Computed values

With r2SCAN, we obtain for SmAuS2 (R-3m, #166) a V/N of 28.4 Å³ per atom.
With r2SCAN+rVV10, we obtain for Zn3PI3 (Pm, #6) a V/N of 29.2 Å³ per atom.
Calculations on K2NaBAs2 (Immm, #71) with r2SCAN+rVV10 yield a V/N of 29.1 Å³ per atom.
With r2SCAN+rVV10, we obtain for KGeBr2F (P21/m, #11) a V/N of 30.5 Å³ per atom.
In experiments on Ni2SbTe2 (P63/mmc), the volume is 20.63 Å³/atom (diffraction). Calculations on Ni2SbTe2 (R3m, #160) with r2SCAN+rVV10 yield a V/N of 21.3 Å³ per atom.
Experiment gives MgMoTeO6 (P21212) a volume of 13.12 Å³/atom (296 K, diffraction). With r2SCAN+rVV10, we obtain for MgMoTeO6 (P21212, #18) a V/N of 12.9 Å³ per atom.
With r2SCAN, we obtain for BaBeSi (P-6m2, #187) a V/N of 24.2 Å³ per atom.
Calculations on Ba3Ir4Pb4 (I-43m, #217) with PBEsol yield a V/N of 26.2 Å³ per atom.
With r2SCAN, we obtain for Na2ZnTiO4 (Pc, #7) a V/N of 13.7 Å³ per atom.
With r2SCAN, we obtain for Li10Hf2MoN8 (P21/m) a V/N of 9.9 Å³ per atom.
With r2SCAN+D4, we obtain for VO2(OH) (Cc) a V/N of 9.1 Å³ per atom.
With optB86b-vdW, we obtain for LaO(OH) (Pmn21, #31) a V/N of 13.1 Å³ per atom.